Within optB88-vdW, a neutral vacant Rh site (Va_Rh) in ZnRh3Sr2 (R-3m) (24-atom cell, from the pure elements) (remark: doubtful: it includes the strain energy of another functional's geometry) is found to have a formation energy E_f of 1.15 eV.
The (100) surface of Ag2Zn3Ga2 (C2/m) (13.0 Å film) was studied in r2SCAN+SOC (remark: doubtful: it includes the strain energy of another functional's geometry), where its surface energy equals 0.98 J m-2.
Within HSE06, Cu substituting for Ge (Cu_Ge) in La4GeAs2 (I-42d) (1 in 4) is found to have a DOS near E_F (about ±0.4 eV) of 0.706 states/eV per atom.
Mn substituting for Co in CoSi (P21/c) (1 in 16) was studied in PET-OMat-S (machine-learned potential), where its ΔE_sub equals 0.42 eV.
Within r2SCAN, Ag substituting for Hg (Ag_Hg) (site 1 of 2) in Hg2CuBS4 (I-4) (1 in 8) is found to have an a-axis lattice constant of 5.465 Å, a unit cell dimension c of 10.23 Å, an average bond length at the dopant site (4 nearest neighbors) of 2.514 Å and a volumetric strain based on volume per atom of -0.618 %.
The (110) surface of CaScSe2 (P4/mmm) (8.4 Å film) was studied in PBEsol, where its surface energy equals 0.43 J m-2.
CdHg6SeTeS5 (Cm) was studied in HSE06, where its ΔH_mix relative to CdHg6SeTe6 (Imm2) and CdHg6SeS6 (Imm2) equals 9.489 meV atom⁻¹.
a PdLaGe2(001) slab (Cmcm) (6.6 Å film) was studied in r2SCAN, where its average nearest-neighbour interatomic distance equals 2.671 Å, its z_max − z_min of the slab's atomic positions equals 4.621 Å and its separation of the closest pair of atoms equals 2.461 Å.
Sc5RhGa4 (P4/mmm) was studied in PBEsol, where its incompressibility equals 94 GPa.
BaH4O2Br2 (C2/c) was studied in MACE-MPA-0+D3(BJ) (machine-learned potential), where its ΔH_f equals -1.70 eV/atom. As measured, it has a formation enthalpy of -1.572 eV/atom (monoclinic, 298 K).
Within r2SCAN+rVV10, Zn substituting for Mo (Zn_Mo) (site 2 of 2) in β-MoMgO4 (1 in 4) (remark: doubtful: it includes the strain energy of another functional's geometry) is found to have a ΔE_sub of 10.72 eV.
Within HSEsol, the (010) surface of Ag2Cu2TeO6 (C2/m) (13.2 Å film) (remark: not the ground state; doubtful: this k-mesh is coarse for a metal) is found to have an ionization potential (IP) of 6.06 eV.
Within WC, a Mo4W2TaTi2(001) slab (C2/m) (20.1 Å film) is found to have a WF of 4.20 eV.
Within rVV10, a nanosheet of PtSnHfSe6 (R3) (1 layer) is found to have a direction-averaged hole mass m_h (harmonic mean) of 0.315 m0.
Within r2SCAN, fcc Fe (Fm-3m) is found to have a DOS near E_F (about ±0.4 eV) of 0.865 states/eV per atom, an electron spin polarization in an energy window around E_F of -66.92 % and a maximum local spin moment of 2.930 μB. Experimentally, it has an ordered moment of 0.7 μB (γ, for Fe, neutron diffraction).
Within PBEsol, Ga2GeBi (I-42d) is found to have a lowest optical phonon frequency at Γ (imaginary shown as negative) of 35.99 cm^-1.
Br substituting for S in In2GeSTe2 (I4mm) (1 in 5) was studied in PBEsol, where its ΔE_sub equals -0.28 eV.
Within HSE06, Mg6S5Se (C2/m) is found to have an a-axis lattice constant of 6.420 Å, a b-axis length of 11.12 Å and a unit cell dimension c of 6.416 Å.
Cu substituting for Ni (Cu_Ni) (site 2 of 5) in Ni5CoFe5Mn (P4mm) (5% Cu) was studied in PBEsol, where its DOS near E_F (about ±0.4 eV) equals 0.995 states/eV per atom, its electron spin polarization in an energy window around E_F equals -8.04 %, its cell spin magnetic moment equals 63.16 μB and its maximum local spin moment equals 2.538 μB.
A neutral N interstitial in Mg2Ni3Si (R-3m) (24-atom cell) was studied in BLYP, where its DOS near E_F (about ±0.4 eV) equals 0.454 states/eV per atom.
Within PBEsol, the (001) surface of Mg4VO5 (I4/m) (4.2 Å film) (remark: not the ground state) is found to have a surface energy of 1.05 J m-2.
Within rev-vdW-DF2, a nanosheet of ReMoS2Se2 (Pm) (1 layer) is found to have a DOS near E_F (about ±0.2 eV) of 0.486 states/eV per atom.
A neutral vacant Pd site (Va_Pd) in ordered Pd2ZnSn0.5Ge0.5 (P4/mmm) (32-atom cell) was studied in PBEsol, where its DOS near E_F (about ±0.4 eV) equals 0.379 states/eV per atom.
ordered Ba0.5Sr0.5Cu3O4 (Immm) was studied in PBEsol, where its DOS near E_F (about ±0.4 eV) equals 0.328 states/eV per atom, its electron spin polarization in an energy window around E_F equals 5.39 % and its maximum local spin moment equals 0.200 μB.
Within M06-2X, Tl substituting for Cd (Tl_Cd) in ordered Mg0.75Cd0.25S (P-43m) (1 in 8) (remark: doubtful) is found to have a computed largest spacing between adjacent energy levels near the Fermi level of 3.136 eV.
Within r2SCAN+SOC, Pd substituting for Rh (Pd_Rh) (site 1 of 2) in CoRh5La8 (I-4) (1 in 10) is found to have a DOS near E_F (about ±0.4 eV) of 0.579 states/eV per atom.
Sc5AsTe5 (C2/m) was studied in WC, where its DOS near E_F (about ±0.4 eV) equals 0.400 states/eV per atom.
Within r2SCAN+rVV10+SOC, an AgSr8(100) slab (I4/mmm) (13.7 Å film) (remark: doubtful: it includes the strain energy of another functional's geometry) is found to have a surface energy of 0.40 J m-2.
Within r2SCAN, SrHgO2 (R-3m) is found to have a cell volume per atom of 20.4 A^3/atom. In the lab, SrHgO2 (P3221) shows a volume of 20.14 Å³/atom (diffraction).
Within r2SCAN, PtTa8 (I4/mmm) is found to have a DOS near E_F (about ±0.4 eV) of 0.788 states/eV per atom.
Within r2SCAN+D3(BJ)-ATM, an InZrSc(10-10) slab (P6_3/mmc) (17.3 Å film) is found to have a WF of 3.61 eV.
A neutral Ga-on-Zn antisite (Ga_Zn) in Ga2ZnSc3 (P4/mmm) (24-atom cell) was studied in r2SCAN, where its average nearest-neighbor outward relaxation at the defect site equals 0.005 Å and its largest displacement of a host atom equals 0.030 Å.